With PBE0, we obtain for AlAs$_6$Ga$_3$In$_2$ (P3m1, No. 156) ((0001)-plane biaxial strain: -0.5%) a calculated minimum direct energy gap of 1.517 eV.
With WC, we obtain for gamma-N$_4$Si$_3$ a calculated minimum direct energy gap of 3.334 eV. Experimentally, it has a band gap of 4.85 eV (powder, soft X-ray emission and absorption).
With GGA-PBEsol, we obtain for N$_8$SnZr$_5$ (F$\bar{4}$3m, No. 216) a calculated minimum direct energy gap of 0.881 eV.
Calculations on AgNbN2 (R-3m) with PBE0@PBE yield a calculated minimum direct energy gap of 3.005 eV.
Calculations on CdHgTe$_2$ (P3m1, No. 156) with PBEsol+D3(BJ) yield a calculated minimum direct energy gap of 0.155 eV.
With GW (G0W0@PBE), we obtain for 3C-AlN ((111) plane strained biaxially by +2%, remaining dimensions unchanged) a calculated minimum direct energy gap of 5.244 eV. As measured, AlN (F-43m) has a smallest direct gap of 5.93 eV (film, spectroscopic ellipsometry).
Calculations on CaF2 (Fm-3m) (+2% biaxial strain in the (001) plane) with r²SCAN yield a calculated minimum direct energy gap of 7.682 eV. When unstrained CaF2 (Fm-3m) is measured, the smallest direct gap is 12.1 eV (far-UV reflectance).
Calculations on Ba$_2$O$_6$ScTa (P4/mmm, No. 123) (keeping the Ba$_2$AlTaO$_6$ lattice) with GGA-PBEsol yield a calculated minimum direct energy gap of 0.927 eV. Experimentally, unstrained Ba2O6ScTa (Fm-3m) has a band gap of 4.66 eV (powder, diffuse reflectance).
Calculations on CSSc$_2$ (P3m1, No. 156) ((0001)-plane biaxial strain: -0.75%) with GGA-PBEsol yield a calculated minimum direct energy gap of 1.235 eV.
Calculations on C$_5$Si$_4$Zr (I$\bar{4}$, No. 82) with GFN1-xTB (tight binding) yield a calculated minimum direct energy gap of 1.639 eV.
Calculations on NaLiNb2O6 (R3) (+0.75% biaxial strain in the (11-20) plane) with GGA-PBEsol yield a calculated minimum direct energy gap of 3.106 eV.
With DFT-LDA, we obtain for AlInO$_3$ (P6$_3$/mmc, No. 194) a calculated minimum direct energy gap of 2.837 eV.